Calculated properties

PBE+D3(BJ) predicts that MoSSe (space group P63mc) has a volume of 18.4 Å3/atom.
PBEsol predicts that Al₃GaP₄ (space group Cc, #9) has a volume of 20.4 Å3/atom.
PBE predicts that Zn₃CdMg₂S₃Se₃ (space group P31m, #157) has a volume of 23.8 Å3/atom.
r2SCAN gives Sc3In2N5 (space group C2/m) a volume of 11.9 Å3/atom.
PBEsol gives GaAlIn₂As₃Sb (space group Pm, #6) a volume of 26.9 Å3/atom.
MACE-MPA-0 (machine-learned potential) gives Sn₂InCuO₆ (space group R3, #146) a volume of 12.8 Å3/atom.
rigid-ion Morse (force field) gives cubic SnO₂ (space group Pa-3, #205) a volume of 11.1 Å3/atom. Experimentally, SnO2 (P42/mnm) has a volume of 11.92 Å³/atom (diffraction).
r2SCAN predicts that A15 AlNb₃ (space group Pm-3n, #223) has a volume of 17.4 Å3/atom.